First-principles data

MS2 predicts that CsCl-type GaRh has an a of 2.995 Å. Measurements on it find a = 3.01 Å (CsCl type).

r²SCAN+D3 gives lillianite (Bi₂Pb₃S₆) an orientation-averaged shear modulus G of 21.3 GPa, an orientation-averaged Young's modulus of 56.5 GPa, an effective isotropic Poisson ratio of 0.323, a second-order elastic constant C11 of 96.6 GPa, a second-order elastic constant C12 of 39.8 GPa and a second-order elastic constant C13 of 30.2 GPa.

MS2 gives hcp Hf (P6₃/mmc) an a of 3.159 Å and a c of 4.987 Å. Measurements on it find a = 3.19, c = 5.05 Å (hcp).

LAK predicts that Al₂Mg₃Si₃O₁₂ (Ia3̄d) has an orientation-averaged shear modulus G of 91.3 GPa, an orientation-averaged Young's modulus of 233 GPa, an effective isotropic Poisson ratio of 0.277, a second-order elastic constant C11 of 300 GPa, a second-order elastic constant C12 of 111 GPa and a second-order elastic constant C13 of 111 GPa. In experiments on it, the shear modulus is 90 GPa (garnet, 298 K), the Poisson's ratio is 0.27 (pyrope, 298 K), the C11 is 296 GPa (pyrope, single crystal, 298 K, adiabatic) and the C12 is 111.1 GPa (single crystal, Brillouin spectroscopy).

LC-ωPBE predicts that NaCl-type LiH (on the r2SCAN structure) has a theoretical E_g (direct) of 8.93 eV.

rev-vdW-DF2 gives Al a bulk modulus B_0 of 76 GPa. Experimentally, it has a bulk modulus of 70 GPa (typical value).

r²SCANh predicts that LiFePO4 (Pnma) (on the r2SCAN+U structure) has a theoretical E_g (direct) of 3.06 eV.

MS2 predicts that B20 FeGe has an atomic volume of 12 Å³ per atom. Measurements on FeGe (P213) find a volume of 12.89 Å³/atom (diffraction).

rev-vdW-DF2 predicts that hübnerite (WMnO₄) has a theoretical band gap of 1.2 eV.

rev-vdW-DF2 predicts that antifluorite Na₂S (Fm3̄m) has a theoretical band gap of 2.4 eV.

vdW-DF3-opt2 predicts that B11 TiAu (P4/nmm) has an a of 3.325 Å and a c of 6.050 Å. Experimentally, it has a = 3.335, c = 6.028 Å.

PBE0 predicts that B₆P (R3̄m) has a Debye temperature θ_D of 1406 K. Experimentally, B6P (R-3m) has a Debye temperature of 1160 K (boron carbide type, from elastic constants, sound velocities).